Simulation summary

Formula & Symmetry & Case & Method & Remark & Maximum local spin moment [μ_B] & measured \\
\hline
LaTaO4 & Cmc21 & N substituting for O (site 1 of 4), 12.5% N & DFT (PBE) & doubtful & 0.495 & - \\
TbAl4 & Imma & - & DFT (PBEsol) & - & 5.903 & - \\
GeCrTe3 & R-3 & sheet, 1 layer & hybrid DFT (HSE06) & - & 3.400 & - \\
VNbSe4 & P2/m, No. 10 & 2D sheet, 2-layer & vdW-DF-cx & - & 1.067 & - \\
chromium thiophosphate (CrPS4) & C2/m, No. 12 & - & DFT-LDA & - & 3.143 & ordered moment 2.8 μB (for Cr, give or take 0.1, at 3 K, by neutron diffraction, on a powder) \\
manganese(II) chloride (MnCl2) & Ccce, No. 68 & - & PBE+D3(BJ) & - & 4.158 & - \\
CdCl2-type nickel iodide & - & 2D sheet, 1L & DFT-LDA & not the ground state & 1.165 & - \\
NaIO2F2 & Cmcm & Hg substituting for Na, 1 in 4 & DFT-LDA & - & 0.673 & - \\